When RuNiSi4 (space group R-3m, No. 166) is calculated with AM05, the mean density of states in a window of roughly ±0.2 eV centred on EF is 0.345 states/eV per atom. We ran DFT-r2SCAN on WN (space group P63/mmc) and found that its mean density of states in a window of roughly ±0.2 eV centred on EF is 0.387 states/eV per atom, its average vF is 8.363 10⁵ m/s, its shear modulus (VRH average) is 250.0 GPa, its E_VRH is 625.9 GPa, its energy relative to the WC-type phase is -80.79 meV/atom and its Voigt-Reuss-Hill Poisson ratio ν_VRH is 0.252. Measurements on WN (phase not stated) find a Young's modulus of 390 GPa (single crystal). When tetracobalt nitride (Co4N) (space group P-43m, No. 215) is calculated with DFT-PBE, the mean density of states in a window of roughly ±0.2 eV centred on EF is 1.082 states/eV per atom, the spin polarization around the Fermi energy is -32.66 % and the largest on-site spin moment is 0.958 μB. In the lab, Co4N (Pm-3m) shows an ordered moment of 1.48 μB (film, for Co, 300 K, XMCD). We ran WC on HfMoCN (space group P3m1, No. 156) and found that its mean density of states in a window of roughly ±0.2 eV centred on EF is 0.691 states/eV per atom and its average vF is 3.187 10⁵ m/s. We ran optB86b-vdW on WPCl (space group P-6m2, No. 187) (0.5 GPa) and found that its mean density of states in a window of roughly ±0.2 eV centred on EF is 0.637 states/eV per atom. When InB2P3 (space group Imm2, No. 44) is calculated with DFT-PBEsol, the mean density of states in a window of roughly ±0.2 eV centred on EF is 0.060 states/eV per atom. We ran DFT-PBE on L11 PdPt (space group R-3m) and found that its mean density of states in a window of roughly ±0.2 eV centred on EF is 1.951 states/eV per atom and its average vF is 3.274 10⁵ m/s. When Pt3Sb (space group I4/mmm, No. 139) ([100], [001] shear strain component = +0.75%) is calculated with DFT-PBEsol (remark: doubtful), the mean density of states in a window of roughly ±0.2 eV centred on EF is 0.179 states/eV per atom. We ran DFT-PBE on a sheet of WTe2 (+2% uniaxial strain in its plane, at right angles to a shortest lattice vector) and found that its mean density of states in a window of roughly ±0.2 eV centred on EF is 0.188 states/eV per atom, its energy difference ΔE with respect to the unstrained lattice is 4.684 meV/atom and its 2D uniaxial stress σ (positive in tension) is 2.051 N/m. When Zr2Au2In (space group P4/mbm, No. 127) (cell parameters taken from Zr2Ni2In) is calculated with DFT-PBEsol, the mean density of states in a window of roughly ±0.2 eV centred on EF is 0.527 states/eV per atom. When Ta3NbC3Si (space group Immm, No. 71) is calculated with LAK, the mean density of states in a window of roughly ±0.2 eV centred on EF is 0.399 states/eV per atom. We ran SCAN on GaAlNAs (space group Pmm2, No. 25) ([001] axis strained uniaxially by -2%) and found that its mean density of states in a window of roughly ±0.2 eV centred on EF is 0.099 states/eV per atom. We ran DFT (LDA) on TaPbS2 (space group P63/mmc, No. 194) (remark: doubtful) and found that its mean density of states in a window of roughly ±0.2 eV centred on EF is 0.346 states/eV per atom. We ran DFT-PBE on Mo (space group P63/mmc) and found that its mean density of states in a window of roughly ±0.2 eV centred on EF is 1.324 states/eV per atom. When zirconium(III) chloride (ZrCl3) (space group P63/mcm, No. 193) (+1.5% strain along the [1-100] axis, no transverse cell relaxation) is calculated with DFT (LDA) (remark: doubtful), the mean density of states in a window of roughly ±0.2 eV centred on EF is 0.376 states/eV per atom. We ran DFT-PBE on MgZnCu (space group Imma) and found that its mean density of states in a window of roughly ±0.2 eV centred on EF is 0.243 states/eV per atom. We ran DFT-PBEsol on WC-type niobium(III) nitride (9 GPa) and found that its mean density of states in a window of roughly ±0.2 eV centred on EF is 0.118 states/eV per atom. We ran DFT-PBE on Fe2PtNi (space group P2/m, No. 10) and found that its mean density of states in a window of roughly ±0.2 eV centred on EF is 0.888 states/eV per atom, its average vF is 3.091 10⁵ m/s, its spin polarization around the Fermi energy is -58.69 % and its largest on-site spin moment is 2.812 μB. When hexagonal close-packed wolfram is calculated with LDA+SOC, the mean density of states in a window of roughly ±0.2 eV centred on EF is 0.967 states/eV per atom. We ran DFT-PBE on Si2CGe (space group P-4m2, No. 115) and found that its mean density of states in a window of roughly ±0.2 eV centred on EF is 0.207 states/eV per atom. When CSi9 (space group Cm, No. 8) (-3.6% strain along the [001] axis, no transverse cell relaxation) is calculated with DFT-PBE (remark: doubtful), the mean density of states in a window of roughly ±0.2 eV centred on EF is 0.050 states/eV per atom. When WIrCoAl (space group P4mm, No. 99) is calculated with DFT-r2SCAN, the mean density of states in a window of roughly ±0.2 eV centred on EF is 0.353 states/eV per atom and the average vF is 5.070 10⁵ m/s. When NbMoS2Se2 (space group P3m1) is calculated with LAK, the mean density of states in a window of roughly ±0.2 eV centred on EF is 0.447 states/eV per atom. We ran DFT-PBEsol on NbZr2O6 (space group P-3m1) (remark: doubtful: the average over energy may be far from the value at the Fermi level itself, and can even change the other way) and found that its mean density of states in a window of roughly ±0.2 eV centred on EF is 0.712 states/eV per atom. We ran DFT-r2SCAN on RuRh2CoAl4 (space group P4mm) (-0.75% biaxial strain in the (001) plane) and found that its mean density of states in a window of roughly ±0.2 eV centred on EF is 0.261 states/eV per atom, its energy difference ΔE with respect to the unstrained lattice is 1.826 meV/atom and its ⟨σ∥⟩ (tension positive) is -3.080 GPa. When CoAuCu2Sn4 (space group P3m1, No. 156) is calculated with DFT-PBEsol, the mean density of states in a window of roughly ±0.2 eV centred on EF is 0.414 states/eV per atom. When ordered Ta0.5Nb0.5N (space group Imm2, No. 44) (cell parameters taken from TaWN2) is calculated with AM05, the mean density of states in a window of roughly ±0.2 eV centred on EF is 0.077 states/eV per atom. We ran BLYP on IrCoNi2Si4 (space group Pm, No. 6) (biaxially strained by +3% in the (001) plane) and found that its mean density of states in a window of roughly ±0.2 eV centred on EF is 0.383 states/eV per atom. We ran DFT-PBEsol on CaZn2Pb2 (space group P4/nmm, No. 129) (cell parameters taken from CaZn2Ge2) and found that its mean density of states in a window of roughly ±0.2 eV centred on EF is 0.185 states/eV per atom. When HfNb3Si4 (space group Pmm2, No. 25) is calculated with DFT-PBE, the mean density of states in a window of roughly ±0.2 eV centred on EF is 0.483 states/eV per atom. When In2GaSb3 (space group P3m1, No. 156) ([0001] axis strained uniaxially by -1%) is calculated with DFT-PBEsol, the mean density of states in a window of roughly ±0.2 eV centred on EF is 0.034 states/eV per atom, the energy difference ΔE with respect to the unstrained lattice is 0.822 meV/atom and the σ (uniaxial, tension positive) is -0.752 GPa. We ran DFT-PBEsol on FePtNi6 (space group Pmm2, No. 25) (biaxially strained by +1% in the (001) plane) and found that its mean density of states in a window of roughly ±0.2 eV centred on EF is 1.281 states/eV per atom, its spin polarization around the Fermi energy is -69.56 %, its largest on-site spin moment is 2.871 μB, its energy difference ΔE with respect to the unstrained lattice is 2.516 meV/atom and its ⟨σ∥⟩ (tension positive) is 3.512 GPa.